* ordered AlTa₀.₅Nb₀.₅N₂O [P1], neutral Va_{N} defect (site 1 of 4), 30-atom simulation cell: PBE0 calculated occupied-unoccupied gap 1.851 eV, net spin magnetisation per cell 1 Bohr magnetons, maximum spin magnetic moment on a single atom 0.159 Bohr magnetons
* Ti₂AgCu(110) [P4mm], thickness t = 8.9 Å: r²SCAN+SOC average DOS within approximately ±0.2 eV of the Fermi level 0.777 states/eV per atom
* ordered Cd₀.₈₇₅Hg₀.₁₂₅Se₀.₇₅Te₀.₂₅ [Amm2], As_{Se} defect (site 4 of 4), 1-in-12 replacement: DFT-PBE (remark: doubtful: it includes the strain energy of another functional's geometry) substitution energy E_sub 1.92 eV
* CuAl2-type Ta₂Ni: DFT-PBE lattice parameter a 6.231 Å, length of lattice vector c 4.868 Å, D_calc 14.78 g cm⁻³, average nearest-neighbor distance 2.573 Å, shortest nearest-neighbor distance 2.434 Å [lab value: a = 6.197, c = 4.86 Å (diffraction)]